DFT results

crystal & space group & theory & remark & result & experimental value \\
\hline
AcCuO2 & #166 & HSE06 & - & HSE06 maximum zone-center phonon frequency without the non-analytical term correction 634 1/cm; integrated molar absorption coefficient of the strongest IR line at the HSE06 level 1055 km/mol per formula unit; HSE06 total integrated infrared absorption intensity per unit volume 24.00 km/mol per Å³; relative contribution of the most intense peak to the total infrared intensity at the HSE06 level 56 %; wavenumber of the most intense infrared band calculated with HSE06 278 1/cm & - \\
MgTiF6 & R-3 & HSE06 & relaxed again into space group Fm-3m, with a volume 8% larger than its try's & HSE06 maximum zone-center phonon frequency without the non-analytical term correction 685 1/cm; HSE06 differential Raman cross section per unit volume of the most intense peak above 50 cm⁻¹ 25.6 10⁻⁹ per cm and steradian; HSE06-calculated total Raman efficiency S$_{tot}$ for shifts above 50 cm⁻¹ without LO lines 59.4 10⁻⁹ per cm and steradian; HSE06 area fraction of the strongest peak in the Raman spectrum 43 % & - \\
CrN & P6$_{3}$/mmc, #194 & HSE06 & - & HSE06 maximum zone-center phonon frequency without the non-analytical term correction 694 1/cm; integrated molar absorption coefficient of the strongest IR line at the HSE06 level 1455 km/mol per formula unit; HSE06 total integrated infrared absorption intensity per unit volume 143.19 km/mol per Å³; relative contribution of the most intense peak to the total infrared intensity at the HSE06 level 57 %; wavenumber of the most intense infrared band calculated with HSE06 411 1/cm & CrN (Fm-3m): highest zone-centre phonon 403 cm⁻¹ (film, 300 K, far-infrared ellipsometry) \\
spinel Ni$_{2}$GeO$_{4}$ & - & HSE06 & - & HSE06 maximum zone-center phonon frequency without the non-analytical term correction 770 1/cm; integrated molar absorption coefficient of the strongest IR line at the HSE06 level 1945 km/mol per formula unit; HSE06 total integrated infrared absorption intensity per unit volume 57.65 km/mol per Å³; relative contribution of the most intense peak to the total infrared intensity at the HSE06 level 48 %; wavenumber of the most intense infrared band calculated with HSE06 663 1/cm & - \\
Mg$_{6}$SnS$_{8}$ & Fm$\bar{3}$m, #225 & HSE06 & - & HSE06 maximum zone-center phonon frequency without the non-analytical term correction 364 1/cm; integrated molar absorption coefficient of the strongest IR line at the HSE06 level 7611 km/mol per formula unit; HSE06 total integrated infrared absorption intensity per unit volume 27.83 km/mol per Å³; relative contribution of the most intense peak to the total infrared intensity at the HSE06 level 96 %; wavenumber of the most intense infrared band calculated with HSE06 232 1/cm & - \\
LiCu$_{3}$Hf$_{2}$O$_{6}$ & P6$_{3}$/mcm, #193 & HSE06 & - & HSE06 maximum zone-center phonon frequency without the non-analytical term correction 779 1/cm; integrated molar absorption coefficient of the strongest IR line at the HSE06 level 2235 km/mol per formula unit; HSE06 total integrated infrared absorption intensity per unit volume 48.46 km/mol per Å³; relative contribution of the most intense peak to the total infrared intensity at the HSE06 level 30 %; wavenumber of the most intense infrared band calculated with HSE06 624 1/cm & - \\
Ca$_{2}$Ni$_{3}$O$_{8}$ & C2/m, #12 & HSE06 & - & HSE06 maximum zone-center phonon frequency without the non-analytical term correction 702 1/cm; HSE06 differential Raman cross section per unit volume of the most intense peak above 50 cm⁻¹ 799.8 10⁻⁹ per cm and steradian; HSE06-calculated total Raman efficiency S$_{tot}$ for shifts above 50 cm⁻¹ without LO lines 2630.0 10⁻⁹ per cm and steradian; HSE06 area fraction of the strongest peak in the Raman spectrum 30 %; dominant Raman peak frequency from the HSE06 hybrid functional 702 1/cm & - \\
InSbS & Pbam, #55 & HSE06+D3 & - & HSE06 maximum zone-center phonon frequency without the non-analytical term correction 311 1/cm; relative contribution of the most intense peak to the total infrared intensity at the HSE06 level 39 %; integrated molar absorption coefficient of the strongest IR line at the HSE06 level 354 km/mol per formula unit; HSE06 total integrated infrared absorption intensity per unit volume 11.36 km/mol per Å³; wavenumber of the most intense infrared band calculated with HSE06 250 1/cm & - \\
ZB GaAs & - & HSE06 & - & HSE06 maximum zone-center phonon frequency without the non-analytical term correction 268 1/cm; integrated molar absorption coefficient of the strongest IR line at the HSE06 level 385 km/mol per formula unit; HSE06 total integrated infrared absorption intensity per unit volume 8.39 km/mol per Å³; relative contribution of the most intense peak to the total infrared intensity at the HSE06 level 100 %; wavenumber of the most intense infrared band calculated with HSE06 268 1/cm & highest zone-centre phonon 269.1 cm⁻¹ (polycrystal, 295 K, micro-Raman) \\
InSBr & Pbca, #61 & HSE06+D3 & relaxed again to a c axis 18% shorter than its try's & HSE06 maximum zone-center phonon frequency without the non-analytical term correction 338 1/cm; relative contribution of the most intense peak to the total infrared intensity at the HSE06 level 38 %; integrated molar absorption coefficient of the strongest IR line at the HSE06 level 217 km/mol per formula unit; HSE06 total integrated infrared absorption intensity per unit volume 6.87 km/mol per Å³; wavenumber of the most intense infrared band calculated with HSE06 291 1/cm & - \\
Na$_{2}$NiF$_{4}$ & Pbam, #55 & HSE06 & - & HSE06 maximum zone-center phonon frequency without the non-analytical term correction 463 1/cm; integrated molar absorption coefficient of the strongest IR line at the HSE06 level 325 km/mol per formula unit; HSE06 total integrated infrared absorption intensity per unit volume 13.78 km/mol per Å³; relative contribution of the most intense peak to the total infrared intensity at the HSE06 level 28 %; wavenumber of the most intense infrared band calculated with HSE06 278 1/cm & - \\
BaLa$_{2}$GeSe$_{2}$ & P$\bar{3}$m1, #164 & HSE06 & - & HSE06 maximum zone-center phonon frequency without the non-analytical term correction 185 1/cm; integrated molar absorption coefficient of the strongest IR line at the HSE06 level 2539 km/mol per formula unit; HSE06 total integrated infrared absorption intensity per unit volume 18.86 km/mol per Å³; relative contribution of the most intense peak to the total infrared intensity at the HSE06 level 70 %; wavenumber of the most intense infrared band calculated with HSE06 104 1/cm & - \\
KH & P63/mmc & HSE06 & - & HSE06 maximum zone-center phonon frequency without the non-analytical term correction 824 1/cm; integrated molar absorption coefficient of the strongest IR line at the HSE06 level 1849 km/mol per formula unit; HSE06 total integrated infrared absorption intensity per unit volume 62.15 km/mol per Å³; relative contribution of the most intense peak to the total infrared intensity at the HSE06 level 66 %; wavenumber of the most intense infrared band calculated with HSE06 457 1/cm & - \\
brucite-type Ni(OH)$_{2}$ & - & HSE06+D3 & - & HSE06 maximum zone-center phonon frequency without the non-analytical term correction 3854 1/cm; relative contribution of the most intense peak to the total infrared intensity at the HSE06 level 55 %; integrated molar absorption coefficient of the strongest IR line at the HSE06 level 1040 km/mol per formula unit; HSE06 total integrated infrared absorption intensity per unit volume 50.46 km/mol per Å³; wavenumber of the most intense infrared band calculated with HSE06 534 1/cm & highest zone-centre phonon 3639 cm⁻¹ (powder, 295 K, infrared absorption) \\
CsPrGaPS$_{2}$ & Cmcm, #63 & HSE06 & - & HSE06 maximum zone-center phonon frequency without the non-analytical term correction 323 1/cm; integrated molar absorption coefficient of the strongest IR line at the HSE06 level 642 km/mol per formula unit; HSE06 total integrated infrared absorption intensity per unit volume 12.53 km/mol per Å³; relative contribution of the most intense peak to the total infrared intensity at the HSE06 level 28 %; wavenumber of the most intense infrared band calculated with HSE06 193 1/cm & - \\
AgMn2InSe4 & I-4 & HSE06 & - & HSE06 maximum zone-center phonon frequency without the non-analytical term correction 219 1/cm; integrated molar absorption coefficient of the strongest IR line at the HSE06 level 467 km/mol per formula unit; HSE06 total integrated infrared absorption intensity per unit volume 5.84 km/mol per Å³; relative contribution of the most intense peak to the total infrared intensity at the HSE06 level 37 %; wavenumber of the most intense infrared band calculated with HSE06 203 1/cm & - \\
rutile-type NiF$_{2}$ & - & HSE06 & - & HSE06 maximum zone-center phonon frequency without the non-analytical term correction 526 1/cm; integrated molar absorption coefficient of the strongest IR line at the HSE06 level 306 km/mol per formula unit; HSE06 total integrated infrared absorption intensity per unit volume 19.09 km/mol per Å³; relative contribution of the most intense peak to the total infrared intensity at the HSE06 level 47 %; wavenumber of the most intense infrared band calculated with HSE06 421 1/cm & - \\